Task: estimate the HSE12 result for Na₄CuBr₅ (No. 160).
Answer: computed electronic band gap 3.5 eV

Q: What does WC give for Ag₃Au₃In₂ (No. 5) ((001) in-plane biaxial strain of +3%)?
A: The computed electronic band gap is 0.0 eV.

Task: estimate the HISS result for CePdAs₂ (No. 129).
Answer: computed electronic band gap 0.0 eV

Q: What does TASK give for Ba3V2O8 (R-3m)?
A: The computed electronic band gap is 4.7 eV.
In the lab, it shows an optical gap of 3.57 eV (powder, diffuse reflectance edge).

Task: estimate the HSE06+D3 result for C₁₃H₁₀N₄O₅ (No. 5).
Answer: computed electronic band gap 3.0 eV

Q: What does HSE06+D3 give for Zr₂TiSn₂Se₁₀ (No. 156) (-1.6% axial strain in the [1-100] direction)?
A: The computed electronic band gap is 0.7 eV.

Task: estimate the HSE06+D3 result for C16H12N8Se2 (P-1).
Answer: computed electronic band gap 2.8 eV

Q: What does r2SCAN0 give for C₂₀H₂₀S₂ (No. 2)?
A: The computed electronic band gap is 4.3 eV.

Task: estimate the HSE result for Sn₄S₂SeTe (No. 160).
Answer: computed electronic band gap 0.3 eV

Q: What does DFT-LDA give for Zr₂C (No. 164) (using the Ti₂C cell parameters)?
A: The computed electronic band gap is 0.0 eV.

Q: What does HSE give for CrMn₂Cl₆ (No. 12)?
A: The computed electronic band gap is 2.6 eV.

Task: estimate the r²SCAN result for MgAg₂ZrSe₄ (No. 82) ((001) in-plane biaxial strain of +2.4%).
Answer: computed electronic band gap 1.9 eV

Task: estimate the HSE result for KBrI₆ (No. 166).
Answer: computed electronic band gap 1.9 eV

Task: estimate the DD-PBE0 result for Ga₂Se₂Te (No. 109) (+1% biaxial strain in (100), no Poisson relaxation).
Answer: computed electronic band gap 2.5 eV

Q: What does DD-r2SCANH give for Mg₃Sn₂ZnO₆ (No. 99)?
A: The computed electronic band gap is 3.2 eV.

Q: What does GGA-PBEsol give for Na2BrI (Imma)?
A: The computed electronic band gap is 3.4 eV.

Task: estimate the HSE result for TaTcIrAl (No. 216) (remark: doubtful).
Answer: computed electronic band gap 0.3 eV

Task: estimate the optB86b-vdW result for CAl₄Cl₆O (No. 160).
Answer: computed electronic band gap 2.5 eV

Task: estimate the optB88-vdW result for C40 VSi₂ (No. 180) ((11-20) in-plane biaxial strain of +0.5%).
Answer: computed electronic band gap 0.0 eV
In the lab, unstrained VSi2 (P6222) shows a band gap of 0 eV (a metal, no gap).

Task: estimate the DSH result for Xe (No. 225).
Answer: computed electronic band gap 10.2 eV
Measurements on Xe (solid, Fm-3m) find a band gap of 9.33 eV.

Q: What does HSE give for Cs₂PdSe₂ (No. 71)?
A: The computed electronic band gap is 1.9 eV.

Task: estimate the SCAN+rVV10 result for Hg₂Mg₃S₄Se (No. 160) (applied [11-20]–[0001] shear of +1.5%).
Answer: computed electronic band gap 0.8 eV

Task: estimate the DFT-LDA result for NbCu₂ (No. 191).
Answer: computed electronic band gap 0.0 eV

Task: estimate the evGW0@PBEsol result for Mg₂STe (No. 122).
Answer: computed electronic band gap 4.0 eV